DFT results

Compound	Symmetry	experiment	Theory	Remark	Result
CuBaB$_{2}$O$_{5}$	C2, No. 5	volume = 13.04 Å³/atom (diffraction)	HSEsol	-	average volume per atom 12.8 Å³/atom
Pb$_{2}$V$_{3}$O$_{18}$Se$_{5}$	Pnma, No. 62	a = 17.013, b = 10.71, c = 9.059 Å (293 K, diffraction, on the paper's own axes)	r²SCAN+rVV10	-	cell parameter a 16.704 Å; unit-cell parameter b 10.686 Å; unit cell dimension c 8.991 Å
Eu3S4	I-43d	-	B3LYP	-	net magnetic moment μ 2.71 μB per atom
filled skutterudite Ru$_{4}$CeP$_{12}$	-	-	r²SCANh	in its own antiferromagnetic order	net magnetic moment μ 0.00 μB per atom
V$_{4}$KO$_{10}$	Cmcm, No. 63	-	r²SCAN+rVV10	without LO-TO splitting	highest-frequency Γ mode without LO–TO splitting 1081 cm⁻¹
B2 NiTi	-	C44 = 40 GPa (B2)	r²SCAN+rVV10	-	elastic tensor component C$_{33}$ 208 GPa; elastic tensor component C$_{44}$ 48.9 GPa; elastic tensor component C$_{66}$ 48.9 GPa
C14 ZrAl2	P63/mmc	formation enthalpy = -168.9 kJ/mol (C14 Laves, MgZn2 type (hP12), 298 K, solution calorimetry in liquid Al)	optB86b-vdW	-	formation energy -0.55 eV per atom
NbBr$_{5}$	P-1, No. 2	NbBr5 (phase not stated): band gap = 2.0 eV	BEEF-vdW	-	computed band gap 1.60 eV